First-principles data

MACE-MPA-0 (machine-learned potential) predicts that ruthenium-site iron (Fe_{Ru}) in RuPdGa2 [Fm-3m] (1 of 8 replaced) has an energy of substitution of 0.92 eV.
r²SCAN+rVV10 gives TiFeSi [P-62m] an average DOS within approximately ±0.4 eV of the Fermi level of 0.637 states/eV per atom, a spin polarization around the Fermi energy of 2.64 % and a highest spin moment of any atom of 1.510 μB.
PBEsol predicts that TaSiGe [P3_112] has a formation energy of -0.43 eV per atom.
MACE-MPA-0 (machine-learned potential) predicts that Ta6VC7 [R-3m] has a shear modulus (VRH average) of 208.2 GPa, a Young's modulus E in the Hill approximation of 523.4 GPa, a C11 of 630.7 GPa, a C12 of 212.4 GPa, a C13 of 239.2 GPa and a C33 of 586.8 GPa.
GAM predicts that the RhTeS2 (11-20) surface [R-3m] (3.5 Å slab) (remark: doubtful) has an average DOS within approximately ±0.2 eV of the Fermi level of 0.601 states/eV per atom.
TM predicts that YPd3Au4 [Immm] has an average DOS within approximately ±0.2 eV of the Fermi level of 0.399 states/eV per atom.
HSE06 gives the B4PAsSb2 (11-20) surface [R3m] (3.5 Å slab) (remark: doubtful: it includes the strain energy of another functional's geometry) a surface energy γ of 0.93 J m⁻².
rigid-ion Morse (force field) gives SrSnO3 [R-3c] a volume of 13.4 A^3/atom. Experiment gives SrSnO3 (Pnma) a volume of 13.13 Å³/atom (diffraction).
HSE06 gives a (110) film of Y4RuCu3 (about 7 Å thick, with Zn for the outermost Cu) a calculated energy band gap of 0.00 eV.
HSE06 gives the Pb4SnTe5 (100) surface [I4/mmm] (9.1 Å slab) a mean nearest-neighbor separation of 3.037 Å, a slab thickness between the outermost nuclei of 7.214 Å and a smallest interatomic separation of 2.992 Å.
GAM gives sulfur-site phosphorus (P_{S}) in KScS2 [R-3m] (1 of 14 replaced) an energy of substitution of 3.25 eV.
LMBJ gives magnesium-site lutetium (Lu_{Mg}) in orthorhombic MgSiN2 [Pna2_1] (1 of 8 replaced) a total spin moment per cell of 1 μB and a highest spin moment of any atom of 0.307 μB.